DFT results

With PET-OMat-S (machine-learned potential), we obtain for AgCuAuInBi$_2$ [Pmm2] ((1+1) SL) a formation energy of 0.0 eV/atom.

With revTPSS, we obtain for Lu$_4$Sb$_2$BiAs [R$\bar{3}$m] ((1+1) SL) (remark: doubtful: it includes the strain energy of another functional's geometry) a formation energy of -1.2 eV/atom.

With DFT (PBEsol), we obtain for Ta$_8$MnFeP$_2$ [P422] ((1+1) SL) a net magnetic moment of 0.1 μB/atom.

With DFT (PBEsol), we obtain for HfLi$_2$AgAuHg [Pm] ((1+1) SL) a volume of 17 Å³/atom.

With DFT (PBEsol), we obtain for CaCe$_3$Se$_2$S$_2$ [Cmmm] ((1+1) SL) a volume of 24 Å³/atom.

Calculations on Mg$_3$ZnSeSTe$_2$ [Pmm2] ((1+1) SL) with HSE06 hybrid DFT yield a calculated band gap of 2.4 eV.

Calculations on Nb$_2$PB [P6$_3$/mmc] with DFT (PBEsol) yield a density of states within about 0.4 eV of the Fermi level of 0.278 states/eV per atom.

With DFT-LDA, we obtain for LiCuSiS$_3$ [P1] ((1+1) SL) (remark: doubtful: it includes the strain energy of another functional's geometry) a formation energy of -0.9 eV/atom.

Calculations on Y$_2$Co$_3$RuSi$_2$Ge$_2$ [Pm] ((2+2) SL) with r2SCAN meta-GGA (remark: doubtful) yield a volume of 16 Å³/atom.

Calculations on Fe3CoAl2In2 [P4mm] (2 + 2 superlattice) with SevenNet-l3i5 (machine-learned potential) yield a volume of 14 Å³/atom.

Calculations on Fe$_2$Pt$_3$Co [P4/mmm] with PET-OMat-S (machine-learned potential) yield an elastic constant C44 of 107.7 GPa, a highest zone-centre vibration of the computed cell of 243.1 cm⁻¹, a Poisson's ratio (Hill average) of 0.286, a longitudinal speed of sound in a polycrystal of 4.419 km/s, a transverse speed of sound in a polycrystal of 2.421 km/s and an elastic Debye temperature of 335.0 K.

With MS0, we obtain for Fe$_2$PtPdSiGe [P4mm] ((1+1) SL) a volume of 13 Å³/atom.

Calculations on MoWB$_2$O$_8$ [P$\bar{4}$] ((1+1) SL) with rSCAN (remark: doubtful: it includes the strain energy of another functional's geometry) yield a formation energy of -2.1 eV/atom.

Calculations on delafossite CuAlO2 [R-3m] with r2SCAN meta-GGA yield a volume of 10 Å³/atom. In the lab, it shows a volume of 10.04 Å³/atom (diffraction).

With DFT (PBEsol), we obtain for Ti$_2$WAl$_2$Ga [C2/m] a volume of 16 Å³/atom.

With HSE03, we obtain for Co$_2$GaGe [Fm$\bar{3}$m] a density of states within about 0.4 eV of the Fermi level of 0.271 states/eV per atom, a spin polarisation near the Fermi level of -10.60 % and a largest spin moment on one atom of 1.047 μB.

With DD-RSH-CAM, we obtain for CsRbBr$_2$Cl$_4$ [P$\bar{3}$m1] ((3+3) SL) a calculated band gap of 5.4 eV.

With OFR2, we obtain for RbTlF$_2$ [Amm2] ((1+1) SL) (remark: doubtful: it includes the strain energy of another functional's geometry) a formation energy of -2.1 eV/atom.

Calculations on ZrTiPt$_2$Si$_4$ [Amm2] ((1+1) SL) with HSE06 hybrid DFT yield a calculated band gap of 0.0 eV.

With vdW-DF3-opt1, we obtain for HfTaTe$_2$Se$_2$ [Cm] a density of states within about 0.4 eV of the Fermi level of 0.473 states/eV per atom.

With r2SCAN+SOC, we obtain for Ga4InAlAu2La2 [Pmm2, No. 25] ((2+2) SL) a calculated band gap of 0.0 eV.

Calculations on A15 Ta$_3$Ge [Pm$\bar{3}$n] with rSCAN yield a density of states within about 0.4 eV of the Fermi level of 0.908 states/eV per atom.

With DFT (PBEsol), we obtain for Mg$_2$RuCu [P4/mmm] a density of states within about 0.4 eV of the Fermi level of 0.481 states/eV per atom.

Calculations on HfW2N [P4/nmm] with HSE06 hybrid DFT yield a volume of 14 Å³/atom.

Calculations on TaVIr2 [P4/mmm] (4 + 4 superlattice) with SOGGA yield a volume of 14 Å³/atom.

With r2SCAN meta-GGA, we obtain for Ca$_2$La$_2$Zn$_2$Al [R3m] ((4+4) SL) a density of 4.282 g/cm³, a mean distance to the nearest neighbour of 3.146 Å, a lattice constant a of 5.228 Å, a lattice constant c of 50.69 Å, a mean distance from Ca to its 7 nearest neighbours of 3.265 Å and a mean distance from La to its 7 nearest neighbours of 3.271 Å.

With PET-OMat-S (machine-learned potential), we obtain for Ca2ZnCdP2 [P2/m] (2 + 2 superlattice) a volume of 23 Å³/atom.

Calculations on Pb$_2$CdSnSe$_4$ [P2/m] with MACE-MPA-0 (machine-learned potential) yield a volume of 28 Å³/atom.

Calculations on Ta$_2$MoWN$_2$ [P4mm] ((1+1) SL) with PBEsol+DMFT yield a largest lasting moment of a d shell in the paramagnet of 0.059 μB, a largest instantaneous moment of a d shell of 1.690 μB and a mass enhancement of the quasiparticles of 1.022.

With vdW-DF2, we obtain for TiGaRuIr [F$\bar{4}$3m] ((1+1) SL) (remark: doubtful: it includes the strain energy of another functional's geometry) a formation energy of -0.6 eV/atom.

Calculations on HfTaW2Si2 [Fmm2] with MVS yield a calculated band gap of 0.0 eV.

With HSE06 hybrid DFT, we obtain for chalcopyrite silver aluminium sulfide (remark: doubtful: two programs disagree under PBEsol) a volume of 21 Å³/atom. Experimentally, it has a volume of 20.80 Å³/atom (diffraction).